## NbW3Se6Te2 in Pm, no. 6, Ta atom occupying a W lattice site (TaW) (site 1 of 3), on 1 of 6 sublattice sites
r²SCAN+rVV10 results
lattice constant a: 5.922 Å
lattice constant b: 3.423 Å
lattice constant c: 13.31 Å
mean distance from the doped site to its 6 nearest neighbours: 2.608 Å
change in volume per atom: 0.836 %

## PtTe2 in P-3m1, no. 164
HSE12 results
density of states within about 0.4 eV of the Fermi level: 0.251 states/eV per atom

## CdO, (101) slab, ca. 10 Å thick, outermost cadmium exchanged for mercury
WC results
calculated smallest direct gap: 1.051 eV

## Y2CrFe in R3m, no. 160, Ni atom occupying a Cr lattice site (NiCr), on 1 of 7 sublattice sites
PBEsol results
density of states within about 0.4 eV of the Fermi level: 1.184 states/eV per atom

## Mg7In4Sn in P-3m1, no. 164, neutral In vacancy (VIn) (site 1 of 2), 48-atom host supercell
HSEsol results
density of states within about 0.4 eV of the Fermi level: 0.320 states/eV per atom

## CsVN2 in Fd-3m, no. 227
PBEsol results
remark: doubtful
energy of formation: -0.90 eV per atom

## LaNiGe in P6_3/mmc, no. 194, (11-20) surface, 4.1 Å thick
r2SCAN results
calculated band gap: 0.00 eV

## TiAu2Cu in P4/mmm, Pt substituting for Au, 1 in 16
r2SCAN results
remark: doubtful: the cells may differ in a second way, such as a distortion that only some of them made, so their differences needn't come from the stated change
substitution energy: -0.72 eV

## SrPtCuAl5 in Imm2, no. 44, neutral Al interstitial (Al(i)), 32-atom supercell, referenced to the pure elements
PET-OMat-S (machine-learned potential) results
defect formation energy: 1.74 eV

## Au3Cu2Ge in P4/mmm, no. 123
r²SCAN+SOC results
remark: doubtful: it includes the strain energy of another functional's geometry
energy of formation: 0.06 eV per atom

## LaAuGaAl2 in Imm2, (100) surface, 6.5 Å film
PBEsol results
surface energy: 1.30 J/m²

## Rb2NbCl6 in Fm-3m, Br substituting for Cl, 1 in 24
r²SCAN+SOC results
substitution energy: 0.45 eV

## SrRhCoSi2 in I-4m2, no. 119, (1 0 0) surface, 4.0 Å thick
HISS results
density of states within about 0.2 eV of the Fermi level: 0.467 states/eV per atom

## MgZn2S2Te in Imm2, no. 44, (1 0 0) surface, 6.0 Å thick
HISS results
electron affinity: 3.03 eV

## Cu3AsS4 in P-43m, no. 215, P atom occupying an As lattice site (PAs), on 1 of 4 sublattice sites
r2SCAN results
substitution energy: -0.45 eV

## InBi in P4/nmm, no. 129, Si atom occupying a Bi lattice site (SiBi), 6.25% Si-doped
LDA results
density of states within about 0.4 eV of the Fermi level: 0.340 states/eV per atom

## Sc5CoAg4 in P4/mmm, no. 123, (1 1 0) surface, 4.6 Å thick
LDA results
density of states within about 0.2 eV of the Fermi level: 0.983 states/eV per atom
largest spin moment on one atom: 0.001 μB

## Cd4SnSe5 in C2/m, no. 12, neutral Cd vacancy (VCd) (site 1 of 2), 30-atom host supercell
HSE06 results
density of states within about 0.4 eV of the Fermi level: 0.149 states/eV per atom

## RbSbS2 in P-1, no. 2, Bi atom occupying a S lattice site (BiS) (site 1 of 4), on 1 of 16 sublattice sites
r²SCAN+D3(BJ)-ATM results
remark: doubtful
calculated widest gap near the Fermi level: 0.619 eV

## SrPd2Sb2 in P4/nmm
PET-MAD-S 1.6 (machine-learned potential) results
volume: 23.4 Å³ per atom

## NbCu2 in P6/mmm
PBEsol results
elastic constant C13: 99.17 GPa
elastic constant C33: 371.5 GPa
elastic constant C44: 63.80 GPa
Poisson's ratio (Hill average): 0.290
longitudinal speed of sound in a polycrystal: 5.784 km/s
transverse speed of sound in a polycrystal: 3.146 km/s

## Hg3S2Te in Cc, no. 9
r2SCAN results
lattice constant a: 7.517 Å
lattice constant b: 13.07 Å
lattice constant c: 7.514 Å
density: 7.566 g/cm³
mean distance to the nearest neighbour: 2.610 Å
β of the conventional cell: 109.3 °

## WMo3 in Fm-3m, no. 225, (1 1 0) surface, 4.4 Å thick
r²SCAN+SOC results
remark: doubtful: it includes the strain energy of another functional's geometry
surface energy: 3.02 J/m²

## La2Cu3Ga6 in P-62m, no. 189, (10-10) surface, 6.6 Å thick
HISS results
density of states within about 0.2 eV of the Fermi level: 0.589 states/eV per atom

## delafossite AgAlO2 in R-3m
HSE06 results
calculated widest gap near the Fermi level: 2.842 eV
calculated gap between filled and empty levels: 2.842 eV
experiment: band gap = 3.2 eV (3-layer polytype, powder, diffuse reflectance)

## LaCu2Zn2 in I4/mmm, no. 139, Mn atom occupying a Cu lattice site (MnCu), on 1 of 10 sublattice sites
HISS results
density of states within about 0.4 eV of the Fermi level: 0.538 states/eV per atom
spin polarisation near the Fermi level: -4.80 %
net spin moment of the cell: 4.13 μB
largest spin moment on one atom: 4.559 μB

## Cd4SSe3 in Amm2, no. 38, neutral Cd vacancy (VCd) (next to 2 S and 2 Se), 32-atom supercell, referenced to the pure elements
LDA results
remark: doubtful: it includes the strain energy of another functional's geometry
defect formation energy: 3.68 eV

## GaF3 in R-3c, no. 167, neutral F vacancy (VF), 32-atom host supercell
PBEsol results
net spin moment of the cell: 0.926 μB
largest spin moment on one atom: 0.052 μB

## HfNb2VN4 in P3m1, no. 156, (11-20) surface, 5.9 Å thick
PBEsol results
net moment: 0.10 μB per atom

## NbMoS3Se in Pm, no. 6, ultrathin sheet, 2-layer slab
r2SCAN results
density of states within about 0.2 eV of the Fermi level: 0.524 states/eV per atom

## Pd2Au2AgCu2 in C2/m, no. 12, (0 0 1) surface, 17.7 Å thick
r2SCAN results
mean distance to the nearest neighbour: 2.634 Å
distance between the film's outermost nuclei: 16.58 Å
shortest distance between two atoms: 2.550 Å

## Hf5PtZn4 in P4/mmm, no. 123, (1 0 1) surface, 12.9 Å thick
PBEsol results
density of states within about 0.2 eV of the Fermi level: 0.750 states/eV per atom